We ran r²SCAN on SrPtAl₂ in R3m, no. 160 and found that its V/N is 24 Å^3/atom.
We ran MACE-MPA-0 (machine-learned potential) on Pb₂In₂O₅ in P4/mmm, no. 123 and found that its ΔE_f is -1.3 eV atom⁻¹.
We ran r²SCAN on CsKNa2Te2 in P4mm (remark: without LO-TO splitting) and found that its highest-frequency Γ mode without LO–TO splitting is 178 cm-1.
When HfSi₂GeO₈ in Cmm2, no. 35 is calculated with mBJ, the hole effective mass (harmonic mean over directions) is 2.056 m_0.
When MgGa₂S₂Te₂ in C2, no. 5 is calculated with r2SCAN+rVV10, the V/N is 27 Å^3/atom.
When Mg₂PtAg in P4/mmm, no. 123 is calculated with WC (remark: without LO-TO splitting), the highest-frequency Γ mode without LO–TO splitting is 304 cm-1.
We ran HISS on K2InGaH4 in Amm2 and found that its computed band gap is 1.9 eV.
We ran GGA-PBEsol on SrCoO₆Br in P312, no. 149 (uniaxial [0001] strain of -1%) (remark: doubtful) and found that its static dielectric constant ε_0 is 13.
We ran r²SCAN on MgCu2SiS4 in Pmn21 and found that its V/N is 19 Å^3/atom. When it is measured, the volume is 18.83 Å³/atom (293 K, diffraction).
We ran r²SCAN on Ba3Li2Zn in P4/mmm and found that its ρ is 3.386 g cm⁻³, its average nearest-neighbour interatomic distance is 3.689 Å, its lattice parameter along the a axis is 4.244 Å, its lattice constant c is 13.37 Å and its mean distance between the lithium site and the 14 closest atoms is 4.055 Å.
We ran rev-vdW-DF2 on KTlO in R3̄m, no. 166 and found that its C44 is 9.31 GPa.
We ran DD-r2SCANH on ScAl3N4 in P3m1 (-3% biaxial strain in the (0001) plane) and found that its computed band gap is 4.6 eV.
When Si₂CGe in P4̄m2, no. 115 (uniaxial [100] strain of -1%) is calculated with SCAN+rVV10, the D(E) averaged from about 0.2 eV below to about 0.2 eV above E_F is 0.052 states/eV per atom.
When SrCaO₄ in C2, no. 5 is calculated with HSE06, the computed band gap is 5.1 eV.
We ran SevenNet-l3i5 (machine-learned potential) on HfZnAl2 in I4/mmm and found that its V/N is 17 Å^3/atom.
When silver aluminium diselenide (AgAlSe₂) in P4₂/m, no. 84 is calculated with HSE06, the V/N is 33 Å^3/atom. Experimentally, AgAlSe2 (I-42d) has a volume of 23.83 Å³/atom (diffraction).
We ran GGA-PBEsol on In₃AlSbN₃ in Pmm2, no. 25 and found that its V/N is 18 Å^3/atom.
When BaAlGeF in P4/nmm, no. 129 is calculated with SevenNet-0 (machine-learned potential), the ΔE_f is -1.7 eV atom⁻¹.
We ran r²SCAN on Cs2ZnGeCl6 in Fm-3m (remark: without LO-TO splitting) and found that its highest-frequency Γ mode without LO–TO splitting is 267 cm-1.
When 1T-vanadium(IV) telluride is calculated with r2SCAN+D3(BJ), the lattice parameter along the a axis is 3.698 Å, the lattice constant c is 6.490 Å, the ρ is 6.614 g cm⁻³, the average nearest-neighbour interatomic distance is 2.708 Å, the shortest bond length from V to its first coordination sphere is 2.708 Å and the first-shell V bond distance (max.) is 2.708 Å. As measured, it has a = 3.689, c = 6.405 Å (CdI2 type).
When Sc2O3 in Pbcn (on the lattice of In2O3) is calculated with r²SCAN, the static dielectric constant ε_0 is 35. When unstrained Sc2O3 (Ia-3) is measured, the static permittivity is 14.
When SrPbAlNbO₆ in F4̄3m, no. 216 is calculated with evGW@r2SCAN, the computed band gap is 4.7 eV.
We ran r2SCAN+rVV10 on MnPtBr₆ in R3̄, no. 148 and found that its ΔE_f is -0.8 eV atom⁻¹.
When CsTlSnF₆ in P312, no. 149 is calculated with r²SCAN (remark: doubtful), the hole effective mass (harmonic mean over directions) is 5.357 m_0.